According to RPBE, beta′-CuZn has an atomic volume of 13.6 Å^3/atom. Experiment gives it a volume of 12.77 Å³/atom (diffraction). According to PBEsol, MgGeN2 (R-3m) (+1.6% uniaxial strain along [0001]) has a S-wave velocity of the polycrystalline material of 5.201 km/s and a θ_D from elastic constants of 803.6 K. At the SCAN level, fcc Cu (under 1.5 GPa pressure) shows an atomic volume of 11.3 Å^3/atom. Measurements on Cu (Fm-3m) at ambient pressure find a volume of 11.79 Å³/atom (293 K, diffraction). At the PET-OMAD-S+D3(BJ) (machine-learned potential) level, InGaAlP3 (P3m1) (remark: doubtful) shows an average κ_L at 300 K of 29.97 W/mK, a 300 K lattice thermal conductivity (LTC) transverse to the c axis of 34.20 W/mK, a c-axis lattice thermal conductivity at 300 K of 21.51 W/mK and an average κ_L at 300 K (isotopically pure) of 30.45 W/mK. According to PBEsol, NbAs (#109) has a shear modulus (VRH average) of 95.96 GPa, a polycrystalline Young's modulus (Hill) of 244.0 GPa, an elastic stiffness coefficient c11 of 292.1 GPa, an elastic stiffness coefficient c12 of 154.5 GPa, an elastic stiffness coefficient c13 of 122.5 GPa and an elastic stiffness coefficient c33 of 235.6 GPa. According to AM05, rutile SnO2 (#136) (under biaxial strain of -1.5% in the (001) plane) has a hole effective mass (harmonic mean over directions) of 1.374 mₑ, a strain energy E_s of 5.034 meV per atom and a mean in-plane stress σ_∥ (positive = tensile) of -4.496 GPa. At the PBE+D3(BJ) level, KMgH3 (Pm-3m) (-2.25% uniaxial strain along [111]) shows an atomic volume of 12.1 Å^3/atom. In the lab, unstrained KMgH3 (Pm-3m) shows a volume of 13.04 Å³/atom (diffraction). At the PET-OMAD-S+D3(BJ) (machine-learned potential) level, berndtite (SnS2) (#164) (under biaxial strain of -1.5% in the (0001) plane) shows an atomic volume of 20.8 Å^3/atom. At the PBE level, antifluorite Li2Te shows an atomic volume of 23.1 Å^3/atom. In the lab, it shows a volume of 22.93 Å³/atom (diffraction). At the RPBE level, BN (F-43m) (+2% biaxial strain in the (111) plane) shows an average electron effective mass of 0.39 mₑ. At the r2SCAN level, ordered Zn0.5Hg0.5Se (#156) shows a formation enthalpy of -0.50 eV per atom. According to PET-OMat-S (machine-learned potential), β-CoAl (remark: without LO-TO splitting) has a maximum zone-center phonon frequency (no LO-TO splitting) of 326 cm-1.